formula  space group  observed  functional  result
orthorhombic LaO₄Ta  -  a = 3.931, b = 14.793, c = 5.618 Å (diffraction, on the paper's own axes)  DFT-r2SCAN  ρ_calc 7.761 g/cc; nearest-neighbor distance averaged over all atoms 2.021 Å; length of lattice vector a 3.952 Å; unit-cell parameter b 14.71 Å; c 5.649 Å; ⟨d⟩ from the La site to its 6 NNs 2.507 Å
tetragonal NbRu₂V₃  No. 123  -  DFT-r2SCAN  ρ_calc 8.812 g/cc; nearest-neighbor distance averaged over all atoms 2.624 Å; length of lattice vector a 3.025 Å; c 9.220 Å; ⟨d⟩ from the Nb site to its 8 NNs 2.671 Å